α′-Ag3In [#221] was studied in DFT-r2SCAN, where its unit-cell edge length a equals 4.188 Å, its density equals 9.912 g/cm³, its mean nearest-neighbour (NN) spacing equals 2.961 Å and its average distance between Ag and its 12 nearest neighbours equals 2.961 Å. Experiment gives Ag3In (Pm-3m) a = 4.144 Å (diffraction). Cl4SeTe3Zr2 [#8] was studied in DFT-HSE06, where its unit-cell edge length a equals 6.630 Å, its b-axis length equals 12.66 Å, its density equals 4.058 g/cm³, its mean nearest-neighbour (NN) spacing equals 2.566 Å, its conventional-cell β equals 109.3 ° and its shortest center-to-vertex distance in the Se coordination polyhedron equals 2.502 Å. Pb4SSe2Te [#123] was studied in DFT-r2SCAN, where its unit-cell edge length a equals 4.414 Å, its length of lattice vector c equals 12.41 Å, its density equals 7.872 g/cm³ and its mean nearest-neighbour (NN) spacing equals 3.032 Å. Within DFT-r2SCAN, AgAsIn2Te2 [#119] is found to have a unit-cell edge length a of 4.451 Å, a length of lattice vector c of 19.46 Å, a density of 5.753 g/cm³ and a mean nearest-neighbour (NN) spacing of 2.724 Å. BaAgGa3 [I4mm] (+1.6% biaxial strain in the (001) plane) was studied in DFT-r2SCAN, where its unit-cell edge length a equals 4.609 Å, its length of lattice vector c equals 11.01 Å, its density equals 6.450 g/cm³, its mean nearest-neighbour (NN) spacing equals 2.851 Å, its shortest center-to-vertex distance in the Ag coordination polyhedron equals 2.684 Å and its longest center-to-vertex distance in the Ag coordination polyhedron equals 2.698 Å. HgMgO3Zn [#10] (+2% uniaxial strain along [001]) was studied in DFT-r2SCAN, where its unit-cell edge length a equals 5.396 Å, its b-axis length equals 3.111 Å, its length of lattice vector c equals 8.849 Å, its density equals 7.898 g/cm³, its mean nearest-neighbour (NN) spacing equals 2.051 Å and its average Poisson strain equals -1.121 %. ordered Mg0.5Hg0.5S [#115] was studied in DFT-PBEsol, where its unit-cell edge length a equals 4.113 Å, its length of lattice vector c equals 5.653 Å, its density equals 5.018 g/cm³, its mean nearest-neighbour (NN) spacing equals 2.472 Å, its shortest center-to-vertex distance in the Mg coordination polyhedron equals 2.447 Å and its longest center-to-vertex distance in the Mg coordination polyhedron equals 2.447 Å. KAs4O6Cl [P6/mmm] was studied in DFT-HSE06, where its unit-cell edge length a equals 5.260 Å, its length of lattice vector c equals 9.160 Å, its density equals 3.558 g/cm³ and its mean nearest-neighbour (NN) spacing equals 2.061 Å. When it is measured, a = 5.252, c = 8.88 Å (diffraction). Within DFT-r2SCAN, RhVZn [#129] is found to have a unit-cell edge length a of 2.973 Å, a length of lattice vector c of 9.086 Å, a density of 9.068 g/cm³, a mean nearest-neighbour (NN) spacing of 2.564 Å and an average distance between Zn and its 14 nearest neighbours of 2.779 Å. Within HSE06+D3, Br2GaI [#2] (at 6 GPa) is found to have a unit-cell edge length a of 6.420 Å, a b-axis length of 6.367 Å, a length of lattice vector c of 7.162 Å, a density of 5.426 g/cm³, a mean nearest-neighbour (NN) spacing of 2.338 Å and a shortest center-to-vertex distance in the Ga coordination polyhedron of 2.257 Å. Within DFT-HSE06, AgBrCl3Ga [#1] (+1% uniaxial strain along [100]) is found to have a unit-cell edge length a of 6.198 Å, a length of lattice vector c of 6.727 Å, a density of 2.992 g/cm³, a mean nearest-neighbour (NN) spacing of 2.293 Å, a shortest center-to-vertex distance in the Cl coordination polyhedron of 2.194 Å and a longest center-to-vertex distance in the Cl coordination polyhedron of 2.196 Å. Os2O5 [C2/m] was studied in DFT-r2SCAN, where its unit-cell edge length a equals 9.439 Å, its b-axis length equals 3.882 Å, its length of lattice vector c equals 6.088 Å, its density equals 8.497 g/cm³, its mean nearest-neighbour (NN) spacing equals 1.893 Å and its conventional-cell β equals 126.2 °.